Calculated properties

## Mg1 O3 Zn2 in Cm, monoclinic
DFT-PBEsol results
computed E_g: 1.38 eV
experimental value: Mg1 O3 Zn2 (alloy, P63mc): band gap 3.99 eV (film, optical transmission)

## Ni3Al2Sb2 in Cm, +2.4% shear strain between [001] and [010]
DFT (r2SCAN) results
density of states within about 0.2 eV of the Fermi energy: 0.398 states/eV per atom

## rhombohedral GeTe
PET-MAD-S 1.6 (machine-learned potential) results
polycrystalline shear modulus in the Voigt-Reuss-Hill approximation: 24.31 GPa
E_VRH: 57.82 GPa
elastic stiffness coefficient c11: 83.32 GPa
elastic stiffness coefficient c12: 14.94 GPa
elastic stiffness coefficient c13: 19.30 GPa
elastic stiffness coefficient c33: 31.73 GPa
experimental value: shear modulus 23.4 GPa (ultrasonic pulse-echo time of flight), Young's modulus 58.5 GPa (rhombohedral, ceramic, 300 K, derived from ultrasonic sound velocities)

## CoNi3Si8 in Pmmm, +2% biaxial strain in the (001) plane
GFN1-xTB (tight binding) results
lowest Γ-point phonon frequency excluding acoustic modes (imaginary reported as negative): -96.93 cm^-1